Al3P2As (Imm2)
functional: LDA
cell parameter a: 3.896 Å
b-axis lattice constant: 11.69 Å
length of lattice vector c: 5.507 Å
density: 2.885 g/cm³
avg. NN distance rNN: 2.369 Å
shortest bond length from P to its first coordination sphere: 2.357 Å

La2ZrTiO7 (Cmc21)
functional: GGA-PBEsol
formation enthalpy: -3.5 eV atom⁻¹

MgAl2SiO6 (P-6m2)
functional: GGA-PBE
average volume per atom: 10 Å3/atom

LaLuO3 (P3m1), +4.5% shear strain between [0001] and [1-100]
functional: HSE06@PBE
remark: doubtful: the step to a band edge, which was taken from another method's bands, may not hold here
calculated bandgap: 6.0 eV
measured: unstrained LaLuO3 (perovskite, Pnma): optical gap 5.6 eV

CdSnSbBi (R3m)
functional: GGA-PBE
remark: doubtful
average vF: 7.777 10⁵ m/s

NbTiBa2O6 (P4/mmm), under an applied pressure of 2.5 GPa
functional: GGA-PBEsol
calculated bandgap: 0.0 eV

Hf2In2O7 (C2/m)
functional: GGA-PBE
bulk modulus B0: 109 GPa

Sc3InO6 (Cm)
functional: WC
conduction-band effective mass: 0.53 m_0

Mg2Ni3Ga (R-3m), +4.5% uniaxial strain along [1-100], other dimensions held
functional: SevenNet-l3i5 (machine-learned potential)
strain energy: 14.01 meV/atom
uniaxial tensile stress (negative in compression): 6.889 GPa

GaAlIn2P4 (P3m1)
functional: GGA-PBEsol
density: 4.108 g/cm³
avg. NN distance rNN: 2.409 Å
cell parameter a: 3.993 Å
length of lattice vector c: 13.18 Å
mean bond length between the P site and its 4 nearest neighbours: 2.456 Å

InGaN2 (P3m1), +1% biaxial strain in the (10-10) plane
functional: PET-MAD-S 1.6 (machine-learned potential)
average volume per atom: 14 Å3/atom

CsYHgSe3 (Cmcm), +2% biaxial strain in the (001) plane, other dimensions held
functional: HSE06@PBE
calculated lowest direct bandgap: 2.274 eV
measured: unstrained CsYHgSe3 (orthorhombic, Cmcm): band gap 2.54 eV (single crystal, (001) face, measured on (001) crystal face)

BeCd3O4 (P3m1)
functional: SevenNet-l3i5 (machine-learned potential)
average volume per atom: 15 Å3/atom

TiYO3 (Pm-3m)
functional: GGA-PBEsol
formation enthalpy: -3.1 eV atom⁻¹

HfZr2TiSe8 (I-42m)
functional: GGA-PBEsol
density: 6.273 g/cm³
avg. NN distance rNN: 2.559 Å
cell parameter a: 6.447 Å
length of lattice vector c: 13.26 Å
mean first-shell distance ⟨R⟩ for the Se site: 2.612 Å

Ag8S (Immm), input symmetry Immm
functional: r²SCAN
electronic DOS in a window of about ±0.2 eV centered on the Fermi energy: 0.157 states/eV per atom

PtTiSi4 (F222), under an applied pressure of 20 GPa
functional: TPSS
electronic DOS in a window of about ±0.2 eV centered on the Fermi energy: 0.543 states/eV per atom

calcium metatantalate (CaTa2O6) (P42/mnm)
functional: GGA-PBEsol
formation enthalpy: -3.0 eV atom⁻¹

AlIn2Sc3N6 (C2/m), (001) in-plane biaxial strain of +1.5%
functional: LDA
conduction-band effective mass: 0.58 m_0

CuScS2 (P3m1)
functional: GW (G₀W₀@PBEsol)
calculated bandgap: 1.8 eV
measured: band gap 2.05 eV (powder, diffuse reflection spectroscopy)

NiFeB2 (Amm2), ε_[010] = +1.2%, uniaxial
functional: LDA
cell parameter a: 2.985 Å
b-axis lattice constant: 2.840 Å
length of lattice vector c: 7.164 Å
density: 7.444 g/cm³
avg. NN distance rNN: 1.935 Å
shortest bond length from B to its first coordination sphere: 1.816 Å

InGaAlN3 (Imm2)
functional: HSE
calculated lowest direct bandgap: 2.346 eV

ZrCu (Pm-3m), +0.75% biaxial strain in the (001) plane
functional: PBE+SOC
electronic DOS in a window of about ±0.2 eV centered on the Fermi energy: 1.396 states/eV per atom
average vF: 2.939 10⁵ m/s

Ga2PAs (Cm), ε = +1.6% along [001], all other strain components zero
functional: GLLB-SC
conduction-band effective mass: 0.17 m_0